| compound | symmetry | system | theory | remark | result | experimental value |
|---|---|---|---|---|---|---|
| ordered Sc$_{0.6}$Al$_{0.4}$N | C2/m, No. 12 | neutral Al on the Sc site (site 1 of 2), 30-atom cell, from the pure elements | r2SCAN meta-GGA | doubtful: it includes the strain energy of another functional's geometry | defect formation energy 1.51 eV | - |
| GaAl5N6 | P31m | neutral N vacancy (site 3 of 3), 36-atom cell | DFT (PBE) | - | net spin moment of the cell 0.999 μB; largest spin moment on one atom 0.179 μB | - |
| ordered Al$_{0.25}$In$_{0.75}$P$_{0.5}$Sb$_{0.5}$ | Cm, No. 8 | - | PET-MAD-S 1.6 (machine-learned potential) | - | longitudinal speed of sound in a polycrystal 4.284 km/s; transverse speed of sound in a polycrystal 2.333 km/s; elastic Debye temperature 253.2 K | - |
| rock-salt BaO | Fm-3m | (001) surface, 14.0 Å film | DFT (PBE) | - | electron affinity 1.02 eV | BaO (Fm-3m): electron affinity 0.57 eV |
| HfZrS4 | P-3m1 | Sb substituting for S (next to 3 Hf), 1 in 16 | PBE+D3(BJ) | - | substitution energy 3.18 eV | - |
| FeCl$_3$ | P312, No. 149 | - | rev-vdW-DF2 | - | largest spin moment on one atom 3.825 μB | FeCl3 (rhombohedral): ordered moment 4.3 μB (for Fe, neutron diffraction) |
| Mg4SnSi3N8 | P-4 | neutral N vacancy (next to 1 Si), 32-atom cell, from the pure elements | DFT (PBEsol) | - | defect formation energy 3.52 eV | - |
| ordered In$_{0.8}$Al$_{0.2}$P | I$\bar{4}$, No. 82 | - | PET-OMAD-S (machine-learned potential) | without LO-TO splitting | top optical phonon 402 cm⁻¹ | - |
| Lu$_2$Pd$_2$In | P4/mbm, No. 127 | Cu-for-Pd substitution, 25% Cu | DFT (PBEsol) | - | density of states within about 0.4 eV of the Fermi level 0.593 states/eV per atom | - |
| TaS$_2$ | R$\bar{3}$m, No. 166 | freestanding sheet, 5 layers | optB88-vdW | - | work function 5.33 eV | TaS2 (P63/mmc): work function 5.6 eV |
| TiMoC | P3m1 | - | DFT (PBEsol) | - | density of states within about 0.2 eV of the Fermi level 0.650 states/eV per atom; mean Fermi velocity 2.003 10⁵ m/s | - |
| θ-Al$_2$O$_3$ | C2/m, No. 12 | (001) surface, 16.5 Å film | PET-OMat-S (machine-learned potential) | - | surface energy 1.46 J/m² | Al2O3 (phase not stated): mean surface energy 0.905 J/m² (polycrystal) |
| OsPtO$_4$ | Cmmm, No. 65 | - | DFT (PBE) | - | volume 11.2 Å³ per atom | - |
| rhombohedral GeSe | - | freestanding sheet, 2 layers | HSE06@PBE | - | computed band gap 1.50 eV | GeSe (Pnma): band gap 1.26 eV (nanostructure, 4 layers, diffuse reflectance) |
| CaHgGeSb2 | P-6m2 | Na substituting for Ca, 1 in 6 | r2SCAN meta-GGA | - | density of states within about 0.4 eV of the Fermi level 0.463 states/eV per atom | - |
| Al3InGa2P2Sb4 | C2 | - | PET-MAD-S 1.6 (machine-learned potential) | - | shear modulus (Hill average) 31.81 GPa; Young's modulus (Hill average) 80.40 GPa; highest zone-centre vibration of the computed cell 374.7 cm⁻¹; energy of mixing from In2GaPSb2 and Al2GaPSb2 in the I-4m2 structure 2.238 meV/atom; Poisson's ratio (Hill average) 0.264; Vickers hardness (empirical estimate) 4.803 GPa | - |